DFT results

A neutral F interstitial defect (F_i) in Mg3Sb2 (magnesium antimonide) (P-3m1, trigonal) (in the magnesium-rich limit, using a cell of 30 atoms) was studied in SevenNet-0 (machine-learned potential), where its formation energy equals -4.03 eV.
Within optB88-vdW, the O'3-sodium nickel oxide (100) surface (7.5 Å thick layer) (remark: doubtful: the average over energy may be far from the value at the Fermi level itself, and can even change the other way) is found to have a spin polarisation near the Fermi level of -56.64 %.
Within GGA-PBEsol, the (001) surface of HfTa2C3 (I4/mmm) (6.7 Å film) is found to have a work function of 3.55 eV.
Within MACE-MPA-0 (machine-learned potential), the MgCd4Se2Te3 (100) surface (I-4m2, tetragonal) (4.5 Å thick layer) is found to have a surface energy of 0.19 J/m2.
Within optB88-vdW, a film with its surfaces parallel to the (10-11) planes of LiNbO3 (lithium niobate) (thickness ≈ 9 Å, Se substituted for the outermost O) is found to have an ionization energy of 6.70 eV.
A neutral vacant As site (Vac_As) in ordered AlAs0.5P0.5 (P-4m2, tetragonal) (32 atoms/cell) was studied in GGA-PBE, where its mean outward shift of the defect site's first shell of neighbours equals -0.266 Å and its largest shift of a host atom equals 0.370 Å.
Within GFN1-xTB (tight binding), Ga4SbAs3 (P-43m) is found to have a volume of 25.3 Å³/atom.
Within GGA-PBE, Te substituting for As (Te_As) in InGa2P2As (I-4m2, tetragonal) (1 out of 5) is found to have a calculated widest gap near the Fermi level of 0.406 eV and a calculated gap between filled and empty levels of 0.000 eV.
Measurements on MnCoSi (Pnma) find a = 5.863, b = 3.689, c = 6.859 Å (polycrystal, 295 K, X-ray diffraction, on the paper's own axes). Within GGA-PBEsol, MnCoSi (Pnma) is found to have a lattice constant a of 5.612 Å, a lattice constant b of 3.603 Å, a lattice constant c of 6.783 Å, a density of 6.875 g/cm³, a mean distance to the nearest neighbour of 2.310 Å and a shortest distance between two atoms of 2.231 Å.
Experiment gives bulk AlSb (F-43m) a smallest direct gap of 2.22 eV. the B3 aluminum antimonide (110) surface (6.6 Å thick layer) was studied in HSE06@PBE, where its calculated smallest direct gap equals 1.069 eV.
Within optB88-vdW, the B1 zirconium nitride (001) surface (4.6 Å thick layer) (remark: doubtful: it includes the strain energy of another functional's geometry) is found to have a surface energy of 1.65 J/m2.
ilmenite magnesium metastannate was studied in r²SCAN+D3(BJ)-ATM, where its volume equals 11.2 Å³/atom.
Br substituting for Te (Br_Te) (site 4 of 4) in Mo4SSe3Te4 (P3m1, trigonal) (1 out of 12) was studied in r²SCAN+rVV10, where its substitution energy equals 0.45 eV.
The (001) surface of CaWO4 (I41/a) (11.5 Å film) was studied in HSE06@PBE, where its calculated smallest direct gap equals 5.775 eV.
Within PW91, ordered Mg0.25Zn0.75 (P63/mmc, hexagonal) is found to have a density of states within about 0.4 eV of the Fermi level of 0.270 states/eV per atom.
Within GGA-PBEsol, the (11-20) surface of Mg3P2 (magnesium phosphide) (P-3m1, trigonal) (10.3 Å thick layer) is found to have an ionization energy of 4.40 eV.